Computed values

Task: estimate the PET-MAD-S 1.6 (machine-learned potential) result for Zr10AlGaSi6 (No. 162).
Answer: lowest zone-center optical phonon frequency (negative if imaginary) 108.3 cm^-1

Task: estimate the MACE-MPA-0 (machine-learned potential) result for half-Heusler TiCoSb (No. 216).
Answer: lowest zone-center optical phonon frequency (negative if imaginary) 197.6 cm^-1

Q: What does MACE-MPA-0+D3(BJ) (machine-learned potential) give for Hg3Zn3OTe5 (P3m1)?
A: The lowest zone-center optical phonon frequency (negative if imaginary) is -227.9 cm^-1.

Task: estimate the PET-OMat-S+D3(BJ) (machine-learned potential) result for antifluorite Li2S.
Answer: lowest zone-center optical phonon frequency (negative if imaginary) 369.0 cm^-1

Task: estimate the MACE-MPA-0+D3(BJ) (machine-learned potential) result for Ga6P3As2Sb (No. 1).
Answer: lowest zone-center optical phonon frequency (negative if imaginary) 54.27 cm^-1

Task: estimate the DFT-PBEsol result for GaAlSb2 (No. 115).
Answer: lowest zone-center optical phonon frequency (negative if imaginary) 56.79 cm^-1

Task: estimate the PBE+D3(BJ) result for BiI3 (C2/m).
Answer: lowest zone-center optical phonon frequency (negative if imaginary) 31.52 cm^-1, average ε_∞ 6.532 and static refractive index n(0) averaged over directions 2.556
Measurements on BiI3 (R-3) find an electronic permittivity of 7.1 (in the basal plane) and a refractive index of 3.13 (single crystal, at 1000 nm).

Task: estimate the DFT-PBEsol result for SnSi3O8 (No. 12) (-2% (010) biaxial strain).
Answer: lowest zone-center optical phonon frequency (negative if imaginary) 165.8 cm^-1, average ε_∞ 3.733 and static refractive index n(0) averaged over directions 1.932